When Vac_As⁰ in In₃AlP₃As in Pmm2 (32 atoms/cell) is calculated with HSE03 (remark: doubtful: the moment doesn't fit the electron count, so bands are partly filled on this k-mesh), the computed max. energy gap near EF is 0.572 eV, the computed energy gap between occupied and unoccupied states is 0.000 eV, the total spin magnetic moment of the cell is 0.505 Bohr magnetons and the maximum local spin moment is 0.045 Bohr magnetons.
We ran EV93 on Vac_K⁰ in RbKNaSb in F-43m (32 atoms/cell) and found that its computed max. energy gap near EF is 1.111 eV and its computed energy gap between occupied and unoccupied states is 0.000 eV.
When Cr_Ti in LT-TiPtGe (1 of 8 replaced) is calculated with BEEF-vdW, the computed max. energy gap near EF is 0.286 eV and the computed energy gap between occupied and unoccupied states is 0.286 eV.
When Pd_W in Ba₂WO₅ in Pnma (1 of 4 replaced) is calculated with DFT-HSE06, the computed max. energy gap near EF is 1.648 eV, the computed energy gap between occupied and unoccupied states is 0.729 eV, the total spin magnetic moment of the cell is 2 Bohr magnetons and the maximum local spin moment is 0.755 Bohr magnetons. Experiment gives undoped Ba2WO5 (Pnma) a band gap of 3.9 eV (powder, UV-vis diffuse reflectance).
We ran DFT-HSE06 on a neutral C-on-Si antisite (site 5 of 7) in TiSi7C8 in Cm (64-atom cell) and found that its computed max. energy gap near EF is 2.464 eV and its computed energy gap between occupied and unoccupied states is 2.464 eV.
We ran r2SCAN+D4 on CdZnS2 in P-4m2 and found that its computed max. energy gap near EF is 1.950 eV and its computed energy gap between occupied and unoccupied states is 1.950 eV.
We ran AM05 on MgCd₄HgTe₆ in Cm and found that its computed max. energy gap near EF is 0.692 eV and its computed energy gap between occupied and unoccupied states is 0.692 eV.
We ran DFT-HSE06 on Nb_Sn in stannite Ag₂ZnSnS₄ (1 of 4 replaced) (remark: doubtful) and found that its computed max. energy gap near EF is 0.682 eV.
When P_S (site 5 of 5) in Pb₇S₅SeTe in Imm2 (20% P doping) is calculated with DFT-HSE06, the computed max. energy gap near EF is 0.359 eV and the computed energy gap between occupied and unoccupied states is 0.000 eV.
We ran DFT-HSE06 on ordered Cd₀.₅Zn₀.₅Se in I-42d and found that its computed max. energy gap near EF is 1.853 eV and its computed energy gap between occupied and unoccupied states is 1.853 eV. Experimentally, Cd0.5Zn0.5Se (alloy, F-43m) has a band gap of 2.1 eV (experimental value quoted from Adachi's 2009 compilation).
We ran DFT-PBEsol on α-Na₂UO₄ and found that its computed max. energy gap near EF is 1.895 eV and its computed energy gap between occupied and unoccupied states is 1.895 eV.
We ran DSH on Liᵢ⁰ in Ba₂Lu₂O₅ in Ima2 (36 atoms/cell) and found that its computed max. energy gap near EF is 3.125 eV, its computed energy gap between occupied and unoccupied states is 1.535 eV, its total spin magnetic moment of the cell is 1 Bohr magnetons and its maximum local spin moment is 0.020 Bohr magnetons.
When CaAgRhH₆ in F-43m is calculated with r2SCAN0, the computed max. energy gap near EF is 4.349 eV and the computed energy gap between occupied and unoccupied states is 4.349 eV.
When I_Te in Hg₃Te₂Cl₂ in I2₁3 (1 of 8 replaced) is calculated with DFT (LDA), the computed max. energy gap near EF is 1.650 eV and the computed energy gap between occupied and unoccupied states is 0.000 eV. Measurements on undoped Hg3Te2Cl2 (I213) find a band gap of 3.0 eV.
When BaCuBiTe₃ in P-1 is calculated with rMS-RPBEl, the computed max. energy gap near EF is 0.517 eV and the computed energy gap between occupied and unoccupied states is 0.517 eV.
We ran DFT-HSE06 on Y_Ir in CoSb2-type IrN₂ (1 of 12 replaced) and found that its computed max. energy gap near EF is 0.551 eV and its computed energy gap between occupied and unoccupied states is 0.551 eV.
We ran DFT-HSE06 on a neutral Cl vacancy in Li2ClBr in P-4m2 (32-atom cell) and found that its computed max. energy gap near EF is 3.995 eV, its computed energy gap between occupied and unoccupied states is 1.310 eV, its total spin magnetic moment of the cell is 1 Bohr magnetons and its maximum local spin moment is 0.013 Bohr magnetons.
When P_Ge in Ca₂GaGeAs in P2₁/m (1 of 6 replaced) is calculated with DFT-HSE06, the computed max. energy gap near EF is 0.271 eV and the computed energy gap between occupied and unoccupied states is 0.000 eV.
We ran optB88-vdW on Vac_Zn⁰ (site 1 of 3) in Hg₂Zn₅Te₇ in I-4m2 (28 atoms/cell) and found that its computed max. energy gap near EF is 0.519 eV and its computed energy gap between occupied and unoccupied states is 0.000 eV.
We ran DD-r2SCANH on a K atom occupying a Rb lattice site (site 2 of 2) in PdRb2F2Cl2 in Pmm2 (1 of 8 replaced) (remark: doubtful) and found that its computed max. energy gap near EF is 5.974 eV.
When B_Al (next to 2 As and 2 Sb) in GaAl₄As₄Sb in F222 (1 of 12 replaced) is calculated with DFT-r2SCAN, the computed max. energy gap near EF is 1.107 eV and the computed energy gap between occupied and unoccupied states is 1.107 eV.
When Vac_O⁰ (5-fold site) in Ca₂PtO₄ in Cmmm (28 atoms/cell) is calculated with r2SCAN+D3(BJ), the computed max. energy gap near EF is 1.661 eV and the computed energy gap between occupied and unoccupied states is 1.661 eV.
We ran AK13 on Lu₂O₂S in P-3m1 and found that its computed max. energy gap near EF is 4.637 eV and its computed energy gap between occupied and unoccupied states is 4.637 eV. Experiment gives Lu2O2S (P-3m1) a band gap of 4.48 eV (powder, diffuse reflectance).
When Hᵢ⁰ in RbHS in P2₁/m (36 atoms/cell) is calculated with DFT (LDA), the computed max. energy gap near EF is 2.805 eV and the computed energy gap between occupied and unoccupied states is 0.000 eV.
We ran vdW-DF3-opt1 on Br_Au⁰ in Cs₄AuBr₃ in Cmmm (32 atoms/cell) and found that its computed max. energy gap near EF is 3.556 eV and its computed energy gap between occupied and unoccupied states is 3.556 eV.
We ran DFT-PBEsol on As substituting for P in Mg2PN3 in Cmc21 (12.5% As) (remark: doubtful: the cell isn't fully relaxed) and found that its computed max. energy gap near EF is 3.410 eV and its computed energy gap between occupied and unoccupied states is 3.410 eV. Measurements on undoped Mg2PN3 (Cmc21) find a band gap of 5.0 eV (powder, diffuse reflectance).
We ran DFT-HSE06 on Hᵢ⁰ in CaInGaF₆ in P312 (27 atoms/cell) and found that its computed max. energy gap near EF is 2.257 eV, its computed energy gap between occupied and unoccupied states is 1.769 eV, its total spin magnetic moment of the cell is 1 Bohr magnetons and its maximum local spin moment is 0.101 Bohr magnetons.
When Ir_Sr (9-fold site) in Ruddlesden–Popper Sr₃Ti₂O₇ (1 of 12 replaced) is calculated with BLYP, the computed max. energy gap near EF is 0.703 eV and the computed energy gap between occupied and unoccupied states is 0.703 eV. In the lab, undoped Sr3Ti2O7 (layered perovskite, I4/mmm) shows a band gap of 3.2 eV.
When Te_P in a sheet of P (1 of 48 replaced) is calculated with r2SCAN+D4, the computed max. energy gap near EF is 0.606 eV and the computed energy gap between occupied and unoccupied states is 0.000 eV.
When Vac_Cd⁰ (site 1 of 4) in Cd₄Zn₂S₅Te in Cm (24 atoms/cell) is calculated with r2SCANh, the computed max. energy gap near EF is 1.787 eV and the computed energy gap between occupied and unoccupied states is 0.000 eV.
When Cd₆S₅Se in P1 is calculated with DFT-r2SCAN, the computed max. energy gap near EF is 1.431 eV and the computed energy gap between occupied and unoccupied states is 1.431 eV.
We ran r2SCAN+SOC on NaIn₂GaF₆ in Fm-3m and found that its computed max. energy gap near EF is 3.449 eV and its computed energy gap between occupied and unoccupied states is 3.449 eV.